DFT results

tetragonal Hf2CoCu (#123), same cell size and shape as Ti2CoCu / r²SCAN / density of states within about 0.2 eV of the Fermi energy 0.638 states/eV per atom / ⟨v_F⟩ 4.605 10⁵ m/s / spin polarization near E_F 14.47 % / maximum spin magnetic moment on a single atom 1.026 μB
TaWTe4, free-standing 2D crystal, in-plane strain: -2%, biaxial / MS2 / density of states within about 0.2 eV of the Fermi energy 0.732 states/eV per atom / total energy per atom referenced to zero strain 10.36 meV atom⁻¹ / average in-plane stress σ_2D (+ tensile, − compressive) -2.167 N/m
CsCl-type ZrRh, at a pressure of 4 GPa / r²SCAN / density of states within about 0.2 eV of the Fermi energy 0.876 states/eV per atom / ⟨v_F⟩ 5.915 10⁵ m/s
Re2Te3S, free-standing 2D crystal / rSCAN / density of states within about 0.2 eV of the Fermi energy 0.223 states/eV per atom
orthorhombic WCrGe2Si2 (#38), biaxial ε_∥ = +1%, (001) plane / r2SCAN+SOC (remark: doubtful) / density of states within about 0.2 eV of the Fermi energy 0.102 states/eV per atom
hexagonal MoN (#186), starting prototype: wurtzite / GGA-PBEsol / density of states within about 0.2 eV of the Fermi energy 0.642 states/eV per atom / ⟨v_F⟩ 3.329 10⁵ m/s / E − E(P63mc) 325.6 meV atom⁻¹
monoclinic FeNiP2Br2 (#6) / vdW-DF-C09 / density of states within about 0.2 eV of the Fermi energy 0.520 states/eV per atom
Mn2AlB2 MAB phase (#65) / GGA-PBEsol / density of states within about 0.2 eV of the Fermi energy 0.548 states/eV per atom / spin polarization near E_F 30.57 % / maximum spin magnetic moment on a single atom 0.412 μB [experiment: ordered moment 0.71 μB (for Mn, 1.6 K, neutron powder diffraction)]
PtCu5 (Cmmm), -1% uniaxial strain along [001] / GGA-PBEsol / density of states within about 0.2 eV of the Fermi energy 0.315 states/eV per atom / total energy per atom referenced to zero strain 0.428 meV atom⁻¹ / uniaxial tensile stress (negative in compression) -1.008 GPa
rhombohedral LaFeO3, magnetic ordering: ferromagnetic / GGA-PBE / density of states within about 0.2 eV of the Fermi energy 0.550 states/eV per atom / spin polarization near E_F -52.13 % / maximum spin magnetic moment on a single atom 2.993 μB [experiment: LaFeO3 (Pnma): ordered moment 4 μB (for Fe, 290 K, neutron powder diffraction)]
rhombohedral TiTaCSi (#160) / SCAN / density of states within about 0.2 eV of the Fermi energy 0.553 states/eV per atom / ⟨v_F⟩ 4.628 10⁵ m/s
SrAg4PSb (R3m), -2% biaxial strain in the (0001) plane / GGA-PBE / density of states within about 0.2 eV of the Fermi energy 0.179 states/eV per atom
hexagonal TiP (#194), same cell size and shape as TiAs / r2SCAN+rVV10 / density of states within about 0.2 eV of the Fermi energy 0.489 states/eV per atom
orthorhombic CuVSSe (#25), biaxial ε_∥ = -0.5%, (001) plane / LDA / density of states within about 0.2 eV of the Fermi energy 0.448 states/eV per atom / ⟨v_F⟩ 2.529 10⁵ m/s / spin polarization near E_F 98.75 % / maximum spin magnetic moment on a single atom 2.197 μB / total energy per atom referenced to zero strain 0.245 meV atom⁻¹ / average in-plane normal stress (+ tensile, − compressive) -0.389 GPa
tetragonal HfTiN2 (#123), at a pressure of 10 GPa / r2SCAN+rVV10 / density of states within about 0.2 eV of the Fermi energy 0.367 states/eV per atom / ⟨v_F⟩ 8.086 10⁵ m/s
orthorhombic Fe2Co3Ni3 (#47), biaxial ε_∥ = +4.5%, (001) plane / LDA / density of states within about 0.2 eV of the Fermi energy 0.958 states/eV per atom / spin polarization near E_F -60.63 % / maximum spin magnetic moment on a single atom 2.672 μB
NbWSSe3 (P3m1), -2% biaxial strain in the (0001) plane / PBE+D3(BJ) / density of states within about 0.2 eV of the Fermi energy 0.501 states/eV per atom / total energy per atom referenced to zero strain 11.79 meV atom⁻¹ / average in-plane normal stress (+ tensile, − compressive) -4.757 GPa
hexagonal Zr2InB (#194), sheared by +4.5% between the [11-20] and [1-100] axes / GGA-PBEsol / density of states within about 0.2 eV of the Fermi energy 0.734 states/eV per atom / total energy per atom referenced to zero strain 7.512 meV atom⁻¹ / τ_shear 2.643 GPa
PbNi3SnS2 (R-3m), +1.2% biaxial strain in the (0001) plane / GGA-PBE / density of states within about 0.2 eV of the Fermi energy 0.521 states/eV per atom / total energy per atom referenced to zero strain 1.180 meV atom⁻¹ / average in-plane normal stress (+ tensile, − compressive) 1.081 GPa
hexagonal TaWS4 (#187) / r²SCAN / density of states within about 0.2 eV of the Fermi energy 0.388 states/eV per atom
rock-salt HgS (Fm-3m), at 2 GPa / PBEsol+D3(BJ)+SOC / density of states within about 0.2 eV of the Fermi energy 0.428 states/eV per atom / ⟨v_F⟩ 6.263 10⁵ m/s
trigonal Ta3Co2NiSi3 (#156) / GGA-PBE / density of states within about 0.2 eV of the Fermi energy 0.419 states/eV per atom
orthorhombic HfTiN (#65) / LDA / density of states within about 0.2 eV of the Fermi energy 0.469 states/eV per atom
orthorhombic WMoSiN (#25), ε = +3% along [010], all other strain components zero / GGA-PBE / density of states within about 0.2 eV of the Fermi energy 0.410 states/eV per atom / ⟨v_F⟩ 3.794 10⁵ m/s / total energy per atom referenced to zero strain 12.18 meV atom⁻¹ / uniaxial tensile stress (negative in compression) 9.971 GPa
cubic Ba2OsCdC6 (#225) / GGA-PBEsol / density of states within about 0.2 eV of the Fermi energy 0.576 states/eV per atom
Cs2CuF6 (Fm-3m), -2% uniaxial strain along [111] / GGA-PBE / density of states within about 0.2 eV of the Fermi energy 0.603 states/eV per atom / spin polarization near E_F 99.99 % / maximum spin magnetic moment on a single atom 0.482 μB / total energy per atom referenced to zero strain 0.719 meV atom⁻¹ / uniaxial tensile stress (negative in compression) -0.324 GPa
rutile CrO2 (#136), biaxial ε_∥ = -1.6%, (110) plane / GGA-PBEsol / density of states within about 0.2 eV of the Fermi energy 0.273 states/eV per atom / spin polarization near E_F 99.95 % / maximum spin magnetic moment on a single atom 1.991 μB / total energy per atom referenced to zero strain 10.57 meV atom⁻¹ / average in-plane normal stress (+ tensile, − compressive) -11.19 GPa
Nb / GGA-PBE / density of states within about 0.2 eV of the Fermi energy 1.565 states/eV per atom / ⟨v_F⟩ 5.441 10⁵ m/s
monoclinic V2NbCN2 (#6) / LDA / density of states within about 0.2 eV of the Fermi energy 0.250 states/eV per atom
trigonal Pd2CoNi (#156) / GGA-PBEsol / density of states within about 0.2 eV of the Fermi energy 1.190 states/eV per atom / ⟨v_F⟩ 2.911 10⁵ m/s / spin polarization near E_F -67.69 % / maximum spin magnetic moment on a single atom 1.994 μB
orthorhombic Hf3Zr2CN4 (#71) / GGA-PBEsol / density of states within about 0.2 eV of the Fermi energy 0.293 states/eV per atom
NbS2, sheet / rSCAN / density of states within about 0.2 eV of the Fermi energy 0.883 states/eV per atom